According to HSE06, magnesium aluminate spinel (Fd$\bar{3}$m, no. 227) has a calculated direct gap E$_{g}$^dir of 7.22 eV.
At the revPBE level, TbPO4 (I41/amd) (remark: the highest of several in any direction) shows a long-wavelength LO phonon frequency ω$_{LO}$ of 1118 cm^-1.
According to RPA, MoSi2-type Hf2Cu (I4/mmm) (on the r2SCAN structure) has an energy required to separate the solid into free neutral atoms of 5.45 eV/atom.
At the r²SCAN0 level, alpha-lithium orthoborate shows a calculated direct gap E$_{g}$^dir of 8.53 eV.
According to B3LYP, NaLiHSiB3O8 (P21/c) has a calculated direct gap E$_{g}$^dir of 7.31 eV.
According to HSE06, kesterite-type copper zinc germanium selenide has a calculated E$_{gap}$ of 1.16 eV. Experiment gives it a band gap of 1.38 eV (powder, diffuse reflectance).
According to PBEsol, Ni2TiAl (Fm-3m) has a spin moment at the Ni site of 0.00 μB.
According to optB86b-vdW, Li2B4O7 (I41cd) has an a-axis lattice constant of 9.463 angstrom and a c-axis lattice parameter of 10.340 angstrom. In the lab, it shows a = 9.477 Å.
At the AM05 level, LiCrGe2O6 (P21/c) shows a spin moment at the Cr site of 2.29 μB. In experiments on LiCrGe2O6 (P21/c), the ordered moment is 2.33 μB (for Cr).
At the MS2 level, cubic spinel cadmium indate shows a formation enthalpy of -1.46 eV/atom.
At the r²SCAN+D3 level, trigonal lead germanate (P3, no. 143) shows an elastic stiffness coefficient c$_{33}$ of 95.2 GPa, an elastic stiffness coefficient c$_{44}$ of 21.7 GPa and an elastic stiffness coefficient c$_{66}$ of 22.2 GPa. Experimentally, it has a C33 of 94.2 GPa (298 K, ultrasonic), a C44 of 22.4 GPa (298 K, ultrasonic pulse superposition) and a C66 of 21.1 GPa (298 K, ultrasonic).
At the r²SCAN+D3 level, Cu3PS4 (Pmn21) shows an atomic volume of 16.8 A^3/atom. In experiments on Cu3PS4 (Pmn21), the volume is 17.52 Å³/atom (diffraction).